r²SCAN gives Lu2InF7 [Cmmm, orthorhombic] a D_calc of 6.082 g/cm³, a mean NN distance of 2.249 Å, a lattice parameter a of 6.875 Å, a length of lattice vector b of 11.13 Å, a lattice constant c of 4.268 Å and a mean Lu–neighbor distance (7 nearest neighbors) of 2.182 Å.
LDA gives Sc3As2S [Immm] (-3% biaxial strain in the (100) plane, other dimensions held) (remark: doubtful: the average over energy may be far from the value at the Fermi level itself, and can even change the other way) a N(E) within ~0.2 eV of EF of 0.278 states/eV per atom.
PET-OMAD-S (machine-learned potential) predicts that Cs2LiInF6 [P-3m1, trigonal] (shear strain of +1.5% between the [11-20] and [0001] directions) (remark: without LO-TO splitting) has a highest-frequency Γ mode without LO–TO splitting of 503 1/cm.
rVV10 gives Pb2ZnO2Br2 [C2/m, monoclinic] a V/N of 22.3 Å^3/atom.
HISS gives Pt4Mg3In5 [P-43m, cubic] a theoretical Eg of 0.00 eV.
optB88-vdW predicts that SrCa2As2 [P-3m1, trigonal] (+1.2% equibiaxial strain in (0001)) has a theoretical Eg of 1.44 eV.
r2SCAN+D3(BJ)-ATM predicts that Sc2InAl2N5 [C2/m, monoclinic] (remark: doubtful: it includes the strain energy of another functional's geometry) has an E_form of -1.37 eV per atom.
GAM predicts that Ca4N2ClI [R-3m, rhombohedral] (+2.4% equibiaxial strain in (11-20)) has an elastic strain energy of 7.293 meV per atom and a mean biaxial stress (tension positive) of 2.301 GPa.
PBEsol gives Ag2TeS [Cmc2_1, orthorhombic] a Debye temperature derived from elastic moduli of 159.3 K.
r2SCAN+D3(BJ) predicts that MgSnCl6 [R-3, rhombohedral] has a me* of 0.78 m_0.
As measured, CrB4 (Immm) has a volume of 7.48 Å³/atom (293 K, diffraction). HISS predicts that CrB4 [Pnnm, orthorhombic] has a V/N of 7.1 Å^3/atom.
r²SCAN gives Cu2HfP2 [P-3m1, trigonal] (under 4 GPa) a N(E) within ~0.2 eV of EF of 0.106 states/eV per atom.
HSE06 gives Al8Si [I4/mmm, tetragonal] (remark: doubtful: it includes the strain energy of another functional's geometry) an E_form of 0.07 eV per atom.
HSE06 predicts that MoSn2Se6 [C2/m] has a maximum atom-resolved spin moment of 1.706 μ_B.
PBEsol gives ω-Nb [P6/mmm, hexagonal] (+1.5% [1-100] uniaxial strain) (remark: without LO-TO splitting) a highest-frequency Γ mode without LO–TO splitting of 198 1/cm.
vdW-DF predicts that Mg2Pd3Sb [P-3m1, trigonal] ((0001) plane strained biaxially by +2.4%, remaining dimensions unchanged) has a N(E) within ~0.2 eV of EF of 0.351 states/eV per atom and a mean biaxial stress (tension positive) of 4.532 GPa.